With PBEsol, we obtain for B20 NiSi (P2$_{1}$3) ((001) biaxial strain, ε = -1%) (remark: without LO-TO splitting) a maximum zone-center phonon frequency (no LO-TO splitting) of 390 cm⁻¹. Experimentally, NiSi (Pnma) has a highest zone-centre phonon of 398 cm⁻¹ (film, Raman scattering at room temperature).
Calculations on SrAg$_{2}$S$_{2}$ (I4$_{1}$/amd) (-2% axial strain in the [110] direction) with PET-OMat-S (machine-learned potential) (remark: without LO-TO splitting) yield a maximum zone-center phonon frequency (no LO-TO splitting) of 328 cm⁻¹.
Calculations on LiTiRhPb (F$\bar{4}$3m) with PBEsol (remark: without LO-TO splitting) yield a maximum zone-center phonon frequency (no LO-TO splitting) of 387 cm⁻¹.
Calculations on AgBrCl (P2$_{1}$/m) with r2SCAN+D3(BJ) (remark: without LO-TO splitting) yield a maximum zone-center phonon frequency (no LO-TO splitting) of 242 cm⁻¹.
With PET-MAD-S 1.6 (machine-learned potential), we obtain for PdAu (C2/m) (remark: without LO-TO splitting) a maximum zone-center phonon frequency (no LO-TO splitting) of 180 cm⁻¹.
With r2SCAN+D3(BJ), we obtain for InSb$_{3}$SeTe$_{5}$ (R3m) (remark: without LO-TO splitting) a maximum zone-center phonon frequency (no LO-TO splitting) of 179 cm⁻¹.
Calculations on CaClI (C2/m) (at a pressure of 0.5 GPa) with PBEsol+D3 (remark: without LO-TO splitting) yield a maximum zone-center phonon frequency (no LO-TO splitting) of 250 cm⁻¹.
With Stillinger-Weber (force field), we obtain for Cd5SeTe4 (R3m) (remark: without LO-TO splitting) a maximum zone-center phonon frequency (no LO-TO splitting) of 234 cm⁻¹.
With r2SCAN, we obtain for Sc$_{3}$Ni$_{2}$Hg (P4/mmm) (at the lattice parameters of Sc$_{3}$Ni$_{2}$Zn) (remark: without LO-TO splitting) a maximum zone-center phonon frequency (no LO-TO splitting) of 308 cm⁻¹.
With PBEsol, we obtain for Ba$_{2}$BiNbO$_{6}$ (R$\bar{3}$) (remark: without LO-TO splitting) a maximum zone-center phonon frequency (no LO-TO splitting) of 740 cm⁻¹.
Calculations on 4H-SnS$_{2}$ (P6$_{3}$mc) with rev-vdW-DF2 (remark: without LO-TO splitting) yield a maximum zone-center phonon frequency (no LO-TO splitting) of 344 cm⁻¹. When SnS2 (P-3m1) is measured, the highest zone-centre phonon is 339 cm⁻¹ (single crystal, room-temperature far-infrared reflectivity).
With HSE06, we obtain for TaWAl$_{2}$ (Pm) (remark: without LO-TO splitting) a maximum zone-center phonon frequency (no LO-TO splitting) of 374 cm⁻¹.
Calculations on NbW$_{4}$Mo (C2/m) (-1.5% axial strain in the [010] direction) with MACE-MPA-0 (machine-learned potential) (remark: without LO-TO splitting) yield a maximum zone-center phonon frequency (no LO-TO splitting) of 262 cm⁻¹.
Calculations on Be2SSe (I-42d) (at 16 GPa) with r2SCAN (remark: without LO-TO splitting) yield a maximum zone-center phonon frequency (no LO-TO splitting) of 731 cm⁻¹.
Calculations on Si-III (at a pressure of 6 GPa) with SG4 (remark: without LO-TO splitting) yield a maximum zone-center phonon frequency (no LO-TO splitting) of 526 cm⁻¹. Experimentally, Si (Fd-3m) at ambient pressure has a highest zone-centre phonon of 520.9 cm⁻¹ (Raman).
Calculations on PtCo2Cu3 (P-6m2) with PBEsol (remark: without LO-TO splitting) yield a maximum zone-center phonon frequency (no LO-TO splitting) of 275 cm⁻¹.
With PBEsol, we obtain for Ti$_{2}$ZnIn (P4/mmm) (remark: without LO-TO splitting) a maximum zone-center phonon frequency (no LO-TO splitting) of 287 cm⁻¹.
Calculations on Eu2FeH6 (Fm-3m) (+0.5% biaxial strain in the (001) plane) with r2SCAN (remark: without LO-TO splitting) yield a maximum zone-center phonon frequency (no LO-TO splitting) of 1616 cm⁻¹.
Calculations on Ga7PAs6 (I-4m2) with MACE-MPA-0 (machine-learned potential) (remark: without LO-TO splitting) yield a maximum zone-center phonon frequency (no LO-TO splitting) of 334 cm⁻¹.
With rVV10, we obtain for BiIn$_{2}$ScTe$_{6}$ (Cm) (remark: without LO-TO splitting) a maximum zone-center phonon frequency (no LO-TO splitting) of 197 cm⁻¹.
With LC-ωPBE, we obtain for ordered Mg$_{0.25}$Zn$_{0.75}$S (C2/m) (at the lattice parameters of MgCd$_{3}$S$_{4}$) (remark: without LO-TO splitting) a maximum zone-center phonon frequency (no LO-TO splitting) of 319 cm⁻¹.
With PBEsol, we obtain for CaMgYWO6 (Cm) (remark: without LO-TO splitting) a maximum zone-center phonon frequency (no LO-TO splitting) of 760 cm⁻¹.
Calculations on MnPd$_{2}$In (Fm$\bar{3}$m) (at a pressure of 2.5 GPa) with LDA (remark: without LO-TO splitting) yield a maximum zone-center phonon frequency (no LO-TO splitting) of 202 cm⁻¹.
With r2SCAN, we obtain for AlBAs$_{2}$ (R3m) (remark: without LO-TO splitting) a maximum zone-center phonon frequency (no LO-TO splitting) of 638 cm⁻¹.
With PBEsol, we obtain for ScBiS$_{2}$ (C2/c) (-1.6% axial strain in the [010] direction) (remark: without LO-TO splitting) a maximum zone-center phonon frequency (no LO-TO splitting) of 363 cm⁻¹.
Calculations on Ca4Se3Te (I4/mmm) with PBEsol (remark: without LO-TO splitting) yield a maximum zone-center phonon frequency (no LO-TO splitting) of 233 cm⁻¹.
Calculations on GaInNAs (Pmn2$_{1}$) with r2SCAN (remark: without LO-TO splitting) yield a maximum zone-center phonon frequency (no LO-TO splitting) of 575 cm⁻¹.
With r2SCAN, we obtain for Ba2LaTaO6 (R-3) (-2.4% biaxial strain in the (10-10) plane) (remark: without LO-TO splitting) a maximum zone-center phonon frequency (no LO-TO splitting) of 798 cm⁻¹.
Calculations on Cs$_{2}$ZrSe$_{3}$ (Cmcm) with MACE-MPA-0+D3(BJ) (machine-learned potential) (remark: without LO-TO splitting) yield a maximum zone-center phonon frequency (no LO-TO splitting) of 285 cm⁻¹.
With PET-MAD-S 1.6 (machine-learned potential), we obtain for TaNbRu (I4mm) (remark: without LO-TO splitting) a maximum zone-center phonon frequency (no LO-TO splitting) of 254 cm⁻¹.
With PBEsol, we obtain for LaRu2Si2N (I4/mmm) (+3% uniaxial strain along [110], other dimensions held) (remark: without LO-TO splitting) a maximum zone-center phonon frequency (no LO-TO splitting) of 942 cm⁻¹.
Calculations on high-temperature Ru$_{2}$Ge$_{3}$ ((001) biaxial strain, ε = +1.5%) with PBEsol (remark: without LO-TO splitting) yield a maximum zone-center phonon frequency (no LO-TO splitting) of 320 cm⁻¹.